DFT results

| compound | case | method | mean atomic volume [Å3/atom] | experiment |
|---|---|---|---|---|
| cubic tungstia | biaxial ε$_{∥}$ = -0.5%, (001) plane | PET-OMAD-S (machine-learned potential) | 13.7 | unstrained WO3 (P21/c): volume = 13.24 Å³/atom (diffraction) |